Calculated properties

GW (G₀W₀@PBE) run on H₂LiNa [No. 123], (001) in-plane biaxial strain of +1% finished: calculated smallest direct gap = 5.973 eV
r²SCAN run on HfO₈TiZr₂ [No. 121], (110) in-plane biaxial strain of -3% finished: lowest optical phonon at the zone centre (negative if imaginary) = 69.12 cm⁻¹
HSE06@PBE run on HgMgS₂Se₂Sn [No. 5] finished: calculated band gap = 2.1 eV
r²SCAN run on SnP [P63/mmc], started as wurtzite (remark: doubtful: it includes the strain energy of another functional's geometry) finished: energy relative to the I4mm structure = 72.33 meV/atom
GGA-PBEsol run on Co₃GeS₂Sn [No. 166], FM state finished: formation energy = -0.4 eV/atom
EAM (force field) run on AgAlCo₂ [No. 187] finished: elastic constant C44 = 39.50 GPa, Poisson's ratio (Hill average) = 0.338, longitudinal speed of sound in a polycrystal = 5.019 km/s, transverse speed of sound in a polycrystal = 2.481 km/s, elastic Debye temperature = 343.6 K
LAK run on Cr₂K₃NaO₈ [No. 164] (remark: doubtful) finished: hole mass (harmonic mean over directions) = 3.339 m_e
GGA-PBEsol run on WMoO6, sheet, -2% uniaxial strain in its plane, at right angles to a shortest lattice vector (remark: doubtful) finished: electron affinity = 7.9 eV
r2SCAN+rVV10 run on PtSTe [P3m1] finished: density of states within about 0.2 eV of the Fermi level = 0.219 states/eV per atom
GGA-PBEsol run on Pb3O2Se [I4/mmm] finished: formation energy = -0.6 eV/atom
SevenNet-0 (machine-learned potential) run on NbOTe [No. 65] (remark: without LO-TO splitting) finished: highest zone-center phonon frequency = 524 cm-1
GGA-PBE run on antiperovskite Sc3BIn [Pm-3m] (remark: doubtful: differences from other cells or methods may come from unequal k-meshes, smearings or other settings) finished: shear modulus (Hill average) = 54.52 GPa, Young's modulus (Hill average) = 132.6 GPa, elastic constant C11 = 159.0 GPa, elastic constant C12 = 37.38 GPa, elastic constant C44 = 50.69 GPa, Poisson's ratio (Hill average) = 0.216
HSE03 run on BiSb [No. 11] finished: calculated band gap = 0.0 eV
MACE-MPA-0 (machine-learned potential) run on AlB2-type VB2 [P6/mmm], -1% biaxial strain in the (0001) plane finished: volume = 8 Å³/atom; vs measured: unstrained VB2 (P6/mmm): volume = 7.82 Å³/atom (diffraction)
PBE+D3(BJ) run on CdI2-type Se₂Sn, ε_[1-100] = -2.25%, uniaxial finished: lattice constant a = 3.782 Å, lattice constant c = 6.063 Å, density = 6.034 g/cm³, mean distance to the nearest neighbour = 2.705 Å, shortest distance from Se to its first shell of neighbours = 2.705 Å, longest distance from Se to its first shell of neighbours = 2.731 Å; vs measured: unstrained Se2Sn (CdI2-type layered, P-3m1): a = 3.83 Å (single crystal, HRTEM); unstrained Se2Sn (trigonal, P-3m1): density = 6.01 g/cm³
GGA-PBEsol run on OsSe₂ [No. 58], lattice fixed to that of FeSe₂ finished: mean distance to the nearest neighbour = 2.344 Å, mean distance from the Os site to its 6 nearest neighbours = 2.357 Å
MACE-MPA-0 (machine-learned potential) run on Sc2PI3 [P4/mmm] finished: volume = 30 Å³/atom
r²SCAN run on AlSe, two-dimensional structure, uniaxially strained by +1.5% along a shortest lattice vector, transverse dimensions unchanged finished: electron affinity = 3.4 eV
GGA-PBE run on AlCr₄CuS₈ [No. 216], (111) in-plane biaxial strain of +1% finished: net magnetic moment = 0.9 μB/atom
r2SCAN0 run on O₆Pb₂SnTi [No. 225], -2.25% biaxial strain in (001), no Poisson relaxation finished: calculated smallest direct gap = 5.320 eV
HSE run on AlInN₄Sc₂ [No. 10], -1.5% biaxial strain in (001), no Poisson relaxation finished: calculated band gap = 2.5 eV
GGA-PBE run on GeSi₂Sn [No. 115], +1.5% biaxial strain in (001), no Poisson relaxation finished: energy relative to the unstrained cell = 4.753 meV/atom, mean in-plane stress, positive in tension = 2.068 GPa
GGA-PBEsol run on MoWZr [No. 74] finished: density of states within about 0.2 eV of the Fermi level = 0.502 states/eV per atom
GGA-PBEsol run on CsF₆TiTl [No. 156], ε_[11-20] = -2%, uniaxial (remark: doubtful) finished: hole mass (harmonic mean over directions) = 2.587 m_e
GGA-PBEsol run on Nb₂O₅ [No. 55], under an applied pressure of 10 GPa finished: calculated smallest direct gap = 1.702 eV; vs measured: Nb2O5 (orthorhombic, Pbam) at ambient pressure: band gap = 3.5 eV
GGA-PBEsol run on Pb2Mg2SeTe3 [Pmmm] finished: volume = 29 Å³/atom
r²SCAN run on Ca3LaSi8 [P-4m2] finished: density of states within about 0.4 eV of the Fermi level = 0.280 states/eV per atom
GGA-PBEsol run on Br₃Cl₃Sc₂ [No. 6] (remark: doubtful) finished: hole mass (harmonic mean over directions) = 0.737 m_e
PBE+D3(BJ) run on InTe [No. 194], ε_[11-20] = -0.75%, uniaxial finished: lowest optical phonon at the zone centre (negative if imaginary) = 16.84 cm⁻¹
SevenNet-l3i5 (machine-learned potential) run on Pt₂Si [No. 62] finished: formation energy = -0.6 eV/atom; vs measured: Pt2Si (I4/mmm): formation enthalpy = -190 kJ/mol (298.15 K, calorimetry)
PET-OMat-S (machine-learned potential) run on WMo3N4 [P3m1], +1.6% biaxial strain in the (0001) plane finished: energy relative to the unstrained cell = 11.16 meV/atom, mean in-plane stress, positive in tension = 10.66 GPa
GGA-PBE run on GeO₈Si₃ [No. 10] finished: shortest distance from Ge to its first shell of neighbours = 1.861 Å, longest distance from Ge to its first shell of neighbours = 1.955 Å